Simulation summary

rock salt indium mononitride, keeping the ZrN lattice by AM05 → bulk modulus K 238 GPa; vs lab value: unstrained InN (Fm-3m): bulk modulus 170 GPa
GeZrO4 (Cmmm) by PW91 → bulk modulus K 195 GPa; vs lab value: GeZrO4 (I41/a): bulk modulus 238 GPa (high-pressure angle-dispersive powder X-ray diffraction)
Rb4SeS4 (P-43m) by MACE-MPA-0 (machine-learned potential) → bulk modulus K 13 GPa
cesium niobium oxide Cs$_3$NbO$_8$ (I$\bar{4}$2m) by MACE-MPA-0 (machine-learned potential) → bulk modulus K 31 GPa